Simulation summary

tetragonal MgCdHg2Se4 (I-42m) (uniaxial strain ∥ [100]: +1.6%) was studied in PBE0, where its calculated band gap equals 1.67 eV. Within DFT-HSE06, ZnAgCu (I4mm) is found to have an electronic density of states near the Fermi level (within about 0.2 eV) of 0.224 states/eV per atom. Within rVV10, orthorhombic AgI (Cmme) (remark: doubtful) is found to have a b-axis lattice constant of 6.656 angstrom. Within Stillinger-Weber (force field), Zn3S2Te (I-4m2) is found to have a lowest zone-center optical phonon frequency (negative if imaginary) of 90.08 1/cm. rhombohedral CdAlSbTe (R3m) was studied in DFT-PBEsol (remark: doubtful), where its average ε_∞ equals 10.57, its κ_l,avg (300 K) equals 7.363 W/(m K), its in-plane (⊥ c) lattice thermal conductivity at room temperature equals 7.905 W/(m K), its κ_L along the c axis at room temperature equals 6.278 W/(m K), its mean phonon thermal conductivity κ_ph at room temperature, excluding phonon-isotope scattering equals 7.497 W/(m K) and its mean long-wavelength refractive index equals 3.251. tetragonal Al4NAs2Sb (I-4) (lattice fixed to that of Ga4NAs2Sb) was studied in HSEsol+SOC, where its calculated direct gap E_g,dir equals 0.640 eV. trigonal CsIrSe2 (P-3m1) (lattice fixed to that of CsIrS2) was studied in DFT-PBEsol (remark: doubtful), where its average ε_∞ equals 11.28 and its mean long-wavelength refractive index equals 3.358. Within DFT-r2SCAN, K2NiF4-type Ba2SnO4 (+0.8% (001) biaxial strain) is found to have a calculated direct gap E_g,dir of 3.739 eV. orthorhombic NiAu2Zn (Pmmm) was studied in DFT-HSE06, where its bulk modulus B_0 equals 147 GPa. Within GFN1-xTB (tight binding), trigonal Zr2S (P-3m1) (remark: without LO-TO splitting) is found to have an ω_max(Γ) of 160 1/cm. As measured, NbSi2 (P6222) has a volume of 14.60 Å³/atom (diffraction). orthorhombic NbSi2 (Cmcm) was studied in DFT-r2SCAN, where its volume equals 15.0 Å³ per atom. V2Ru2CoPt3 (Fmmm) was studied in AM05, where its electronic density of states near the Fermi level (within about 0.4 eV) equals 0.972 states/eV per atom. Within DFT-HSE06, trigonal SrLaAg2P2 (P-3m1) is found to have a volume of 23.0 Å³ per atom. Within DFT (LDA), rhombohedral InGa3N2As2 (R3m) is found to have an electronic density of states near the Fermi level (within about 0.2 eV) of 0.250 states/eV per atom. trigonal ReMoS3Te (P3m1) was studied in vdW-DF3-opt1, where its electronic density of states near the Fermi level (within about 0.2 eV) equals 0.362 states/eV per atom. tetragonal TbRu2B2 (I4/mmm) was studied in DFT-HSE06, where its calculated band gap equals 0.00 eV.